First-principles data

CuPt-ordered Ga0.5Al0.5As by HSE06@PBE -> calculated band-gap energy 1.63 eV
rhombohedral perovskite lanthanum aluminum oxide by GGA-PBEsol (remark: doubtful: it includes the strain energy of another functional's geometry) -> formation energy per atom -3.41 eV per atom; vs experiment: formation enthalpy = -3588 kJ/mol for La2Al2O6 (298 K)
Pd2Ge in P6_3/mmc, under an applied pressure of 5 GPa by GGA-PBE -> volume 14.9 A^3/atom
Ge3Si in P3m1, +4.5% shear strain between [0001] and [11-20] by PET-OMat-S (machine-learned potential) (remark: without LO-TO splitting) -> ω_max(Γ) 382 1/cm
sodium antimony hexafluoride (NaSbF6) in Fm-3m by DFT-LDA (remark: doubtful) -> hole eff. mass (directional harmonic avg.) 4.275 m_0
wurtzite ZnSe in P63mc, +3% biaxial strain in the (0001) plane by GGA-PBE -> strain energy per atom 13.80 meV atom⁻¹, average in-plane stress (σxx + σyy)/2 (tensile > 0) 3.222 GPa
B2 CuSc in Pm-3m by GGA-PBEsol -> average DOS within approximately ±0.2 eV of the Fermi level 0.675 states/eV per atom, arithmetic mean of the Voigt and Reuss shear moduli 42.29 GPa, Young's modulus E in the Hill approximation 110.8 GPa, second-order elastic constant C11 138.3 GPa, second-order elastic constant C12 76.85 GPa, second-order elastic constant C44 52.37 GPa
scandium oxide chloride (ScOCl) in P4/nmm by GGA-PBEsol (remark: without LO-TO splitting) -> ω_max(Γ) 620 1/cm
NiNbSi in F-43m, under an applied pressure of 6 GPa by revTPSS -> volume 14.3 A^3/atom
BiHgCs2F6 in Fm-3m, under an applied pressure of 3 GPa by PET-MAD-S 1.6 (machine-learned potential) -> volume 20.8 A^3/atom
ordered Cd0.5Hg0.25Zn0.25S in Cm by PET-OMat-S (machine-learned potential) -> formation energy per atom -0.47 eV per atom
AgMn3N in P-4m2, ε_biax = -1.5% in the (001) plane, all other strains zero by GGA-PBE -> net magnetization 0.00 μB per atom
TaHf2ZrSi8 in C222 by r²SCAN -> volume 15.7 A^3/atom
NiPtCoFe in Pmmm by r²SCAN (remark: doubtful) -> average Fermi velocity 4.638 10⁵ m/s
NiCoAlNb in Pmmm, in the unit cell of NbRuCoNi by GGA-PBEsol -> mean nearest-neighbor separation 2.605 Å, average of the 12 shortest interatomic distances from the Al site 2.613 Å
Nb2S3Se in P3m1 by GGA-PBE -> average DOS within approximately ±0.2 eV of the Fermi level 0.882 states/eV per atom
Mg5Se4Te in I-4m2 by GGA-PBEsol -> average electron effective mass 0.19 m_0
ScSbO4 in Cmmm, +5.4% shear strain between [001] and [010] by GGA-PBE (remark: doubtful: the differences between the cells may be largely numerical noise or rounding) -> average electron effective mass 0.33 m_0
CoFe3 in Cmmm, +3% axial strain along [010] at fixed cross-section by GGA-PBE (remark: doubtful) -> strain energy per atom 8.523 meV atom⁻¹
CdO in Fm-3m by GGA-PBEsol -> second-order elastic constant C13 114.6 GPa, second-order elastic constant C33 206.7 GPa, second-order elastic constant C44 49.44 GPa
InGaS2 in P-6m2, +4.5% biaxial strain in the (0001) plane, other dimensions held by PBE+D3(BJ) (remark: without LO-TO splitting) -> ω_max(Γ) 301 1/cm
ordered Ge0.25Si0.75C in P3m1 by GGA-PBEsol -> min. optical phonon freq. at Γ (imag. as negative) 145.2 1/cm
LiAu3 in I4/mmm, +2.25% biaxial strain in the (001) plane by GGA-PBE -> strain perpendicular to the (001) plane -2.960 %
triphylite (lithium ferrophosphate), -2% biaxial strain parallel to (001) by r²SCAN (remark: not the ground state) -> largest atomic spin magnetic moment 3.655 Bohr magnetons; vs experiment: unstrained LiFePO4 (olivine, orthorhombic, Pnma): ordered moment = 4.09 μB (for Fe, quoted from earlier work)